Computed values

r²SCAN gives ZrTi$_{2}$CuO (I4/mcm, #140) (cell parameters taken from ZrTi$_{2}$PdO) an average nearest-neighbor distance ⟨d$_{NN}$⟩ of 2.246 Å and an average distance from the Cu site to its 8 nearest neighbors of 2.774 Å.
HSE06 gives MgAlIn2 (I-4m2) (+3% biaxial strain in the (001) plane) a direction-averaged in-plane stress σ$_{ip}$ (positive for tension) of 2.655 GPa.
r²SCAN+D3(BJ) gives NS$_{2}$O (P-1, #2) a lowest ω$_{opt}$(Γ) (< 0 if imaginary) of 36.88 cm⁻¹.
MS0 gives AlB2-type ScB2 (P6/mmm) a cell volume per atom of 10.1 Å³/atom. Measurements on ScB2 (P6/mmm) find a volume of 10.08 Å³/atom (diffraction).